Computed values

Formula & Symmetry & Case & measured & Method & Remark & Computed band-gap energy [eV] \\
\hline
Ga2Al2N3P & P3m1, #156 & ε_biax = +0.8% in the (0001) plane & - & DFT (r2SCAN) & - & 0.00 \\
Mn2FeCo intermetallic & Pmm2, #25 & at a pressure of 4 GPa & - & DFT (r2SCAN) & - & 0.00 \\
2H-zinc monosulfide & - & ε_biax = +1% in the (10-10) plane & unstrained ZnS (2H, P63mc): band gap 3.91 eV (2 K, gap at Gamma) & hybrid DFT (HSE06) & - & 3.17 \\
AlSiCN & P3m1 & at 8 GPa & - & GW (G₀W₀@r2SCAN) & - & 4.75 \\
Cs4Pt2S2TeSe & Cm, #8 & - & - & revPBE0+SOC & - & 2.77 \\
tetragonal PdO & P42/mmc & +2% uniaxial strain along [001] & unstrained PdO (P42/mmc): band gap 1.0 eV & DFT (r2SCAN) & - & 0.00 \\
Cu2Al & Fm-3m & - & - & HISS & - & 0.00 \\
V10InGa intermetallic & C2/m, #12 & - & - & optB88-vdW & - & 0.00 \\
Mg2CdZn2Se5 & Imm2 & - & - & hybrid DFT (HSE06) & - & 2.51 \\
WMoAl2 intermetallic & Pmmm, #47 & - & - & HSEsol & - & 0.00 \\
Al4Sb3As & R-3m, #166 & - & - & HSEsol & - & 0.00 \\
Au3NbTe4 & P-43m & -3% biaxial strain in the (110) plane, other dimensions held & - & hybrid DFT (HSE06) & - & 1.42 \\
Na2CuAsSe4 & I-42m & - & - & hybrid DFT (HSE06) & - & 1.04 \\
CaCu2SiS4 & I-42m, #121 & +1.6% strain along [100], no Poisson relaxation & - & DFT-PBEsol & - & 1.71 \\
NbPtAl2 & P4/mmm & - & - & hybrid DFT (HSE06) & - & 0.00 \\
CaAl2Ge2O8 & P-3 & - & - & hybrid DFT (HSE06) & - & 5.68 \\
CuPS3 & P42/mnm, #136 & at a pressure of 4 GPa & CuPS3 (P42/mnm) at ambient pressure: band gap 2.2 eV (298 K, UV-vis diffuse reflectance) & r2SCAN+D4 & - & 1.24 \\
CuNiO2 (copper nickel oxide) & C2/m, #12 & - & CuNiO2 (phase not stated): band gap 2.4 eV (sol-gel film on p-Si) & DFT (r2SCAN) & doubtful & 0.33 \\
BaSrAuSb (barium strontium gold antimonide) & F-43m, #216 & - & - & MS2 & - & 0.65 \\
HfSn3O8 (hafnium tin oxide) & C222, #21 & - & - & hybrid DFT (HSE06) & - & 4.23 \\
CaCdSi2N4 & I-4, #82 & - & - & B3PW91 & - & 3.78 \\
Pb4ZnCuO6 (lead zinc copper oxide) & C2/m, #12 & - & - & hybrid DFT (HSE06) & - & 0.87 \\
Fe2CoGe & P4/mmm & -0.5% biaxial strain in the (100) plane & - & hybrid DFT (HSE06) & - & 0.00 \\
Y2InSbTe6 & Cm, #8 & same cell size and shape as Bi2InSbTe6 & - & DFT (LDA) & - & 0.00 \\
CuTeF6 & Fm-3m, #225 & - & - & DFT (LDA) & - & 0.00 \\
Cu2Hg2In2TeS5 & P1, #1 & - & - & mTASK & - & 0.18 \\
CaSb2HfO6 & R3, #146 & - & - & DFT-PBEsol & - & 3.25 \\
MgNi2Al & P4/mmm & +0.75% uniaxial strain along [110] & - & DFT (LDA) & - & 0.00 \\
Pb4SeTe3 & Pmmm, #47 & - & - & hybrid DFT (HSE06) & - & 0.76 \\
elemental gallium & Cmcm, #63 & at a pressure of 9 GPa & Ga (Cmce) at ambient pressure: band gap 0 eV (a metal, no gap) & hybrid DFT (HSE06) & - & 0.00 \\
In2Sc3P4N & Cm, #8 & - & - & hybrid DFT (HSE06) & - & 0.00 \\
CdHgS2 (cadmium mercury sulfide) & P-4m2, #115 & 3/3 SL & - & hybrid DFT (HSE06) & - & 1.12 \\